compound; space group; case; expt.; functional; remark; result
GaCoRuV; P4mm, No. 99; -; -; PBEsol+DMFT; -; "long-time d-shell moment in the paramagnet (maximum over sites) 0.479 μ_B; largest instantaneous d-shell magnetic moment 1.822 μ_B; quasiparticle mass enhancement factor m*/mb 1.571"
Ru3Ti2Zr2N7; R3m, No. 160; -; -; PBEsol; -; mean density of states in a window of roughly ±0.4 eV centred on EF 0.362 states/eV per atom
ordered CdSe0.5Te0.5; P3m1, No. 156; +3% shear strain between [0001] and [11-20]; -; Stillinger-Weber (force field); -; "ΔE vs. the undeformed cell 1.945 meV per atom; shearing stress (τ) 0.671 GPa"
Ge3S4Te2; C2/m, No. 12; -; -; r²SCAN+D3(BJ); -; average distance from the Ge site to the atoms in its nearest-neighbour shell 2.511 Å
Ga5AlSb4As2; Cm; -; -; r2SCAN; -; calculated minimum direct band gap 0.378 eV
Zn3FeZr2; P63/mmc, No. 194; -; -; SOGGA11; doubtful; highest spin magnetic moment among all atomic sites 1.620 μ_B
Pt6TiY; P4/mmm, No. 123; -; -; HISS; -; calculated band gap 0.00 eV
MoNbF6; P4/mmm, No. 123; -; -; MS-B86bl; doubtful: it includes the strain energy of another functional's geometry; ΔHf -2.32 eV per atom
ordered In4.5Ga0.5Pb; P4/mmm, No. 123; -; -; PBEsol; -; lowest optical phonon frequency at Γ (imaginary shown as negative) 13.28 1/cm
In2Mg4AsPN8; Pm, No. 6; -; -; r2SCAN; -; calculated band gap 2.20 eV
Sr2ZrPd3Sb4; P-4m2; -; -; HSE06; -; mean density of states in a window of roughly ±0.2 eV centred on EF 0.337 states/eV per atom
AgNi4Pd; F-43m, No. 216; -; -; SevenNet-l3i5 (machine-learned potential); -; lowest optical phonon frequency at Γ (imaginary shown as negative) 86.09 1/cm
InS; Pnnm; +3% uniaxial strain along [100], other dimensions held; unstrained InS (orthorhombic, Pnnm): smallest direct gap 2.58 eV (single crystal, 10 K, optical absorption); LDA; -; calculated minimum direct band gap 1.685 eV
HfWTi2Si4; Pmm2; at 9 GPa; -; HSE06; -; volume 14.6 A^3/atom
SnAg2SrSe4; I-42m, No. 121; -; -; SCAN; -; mean density of states in a window of roughly ±0.2 eV centred on EF 0.024 states/eV per atom
brookite (titanium dioxide); -; +1.5% biaxial strain in the (001) plane; unstrained TiO2 (Pbca): volume 10.72 Å³/atom (diffraction); PBEsol; -; volume 10.9 A^3/atom
Ge4H8N2S2; C2/c, No. 15; -; -; optB88-vdW; -; hole eff. mass (directional harmonic avg.) 2.628 m₀
CSe; Pnma, No. 62; at 1 GPa; -; HSE06+D3; -; electron effective mass m* 0.98 m₀
MnMgSi; P4/nmm, No. 129; +2.4% uniaxial strain along [001], other dimensions held; -; HSE06; -; "mean density of states in a window of roughly ±0.2 eV centred on EF 0.294 states/eV per atom; spin polarization around the Fermi energy 7.58 %; highest spin magnetic moment among all atomic sites 3.389 μ_B"
NiPd3Ir; Cm, No. 8; -; -; PBEsol; -; average Ir-site bond length (12 nearest neighbors) 2.675 Å
CaLiCl3; Cmc21, No. 36; +2.25% shear strain between [001] and [010]; -; HSE06+D3; -; calculated band gap 6.83 eV
CoGa3; P42/mnm; -; formation enthalpy -0.3047 eV/atom (powder, 298 K, direct synthesis calorimetry); PBEsol; -; ΔHf -0.30 eV per atom
NbZr2Se2Te4; P3m1, No. 156; -; -; r²SCAN+D3(BJ); -; volume 27.5 A^3/atom
full-Heusler Co2MnGe; -; +3% biaxial strain in the (001) plane, other dimensions held; unstrained Co2MnGe (L21 Heusler, Fm-3m): band gap 0 eV (metallic, no gap); r2SCAN; -; calculated band gap 0.00 eV
K2CdTiO4; I-4; -; -; HSE06; doubtful: it relaxed to a cell whose proportions differ from the given one's by over 8%; "calculated minimum direct band gap 4.822 eV; hole eff. mass (directional harmonic avg.) 4.724 m₀"
TaTi3Li2O8; P4332, No. 212; -; -; OFR2; -; calculated band gap 0.00 eV
Au3PTe2S2; Pc; -; -; r2SCAN; -; hole eff. mass (directional harmonic avg.) 0.778 m₀
CS2; Pbcn; -; -; HSE12s; -; "calculated minimum direct band gap 4.081 eV; hole eff. mass (directional harmonic avg.) 1.370 m₀"
ordered Mg0.125Cd0.875Se0.125Te0.875; Pmm2, No. 25; -; -; SevenNet-0 (machine-learned potential); -; "modulus of rigidity (Hill average) 10.42 GPa; isotropic Young's modulus in the Voigt–Reuss–Hill (VRH) scheme 28.44 GPa; Hill-averaged Poisson ratio 0.365; aggregate compressional wave velocity VP 3.054 km s⁻¹; polycrystalline transverse sound velocity 1.407 km s⁻¹; θD^el 144.0 K"
S; P3221; +4.5% biaxial strain in the (11-20) plane; unstrained S (Fddd): volume 25.78 Å³/atom (diffraction); r²SCAN+D3(BJ); -; volume 25.3 A^3/atom
C6H9N5Pd; P-1; at 4 GPa; -; DD-r²SCANH; -; calculated band gap 5.79 eV
WIrNi2; I4/mmm; -; -; r2SCAN; -; mean Fermi velocity ⟨vF⟩ 3.324 10⁵ m/s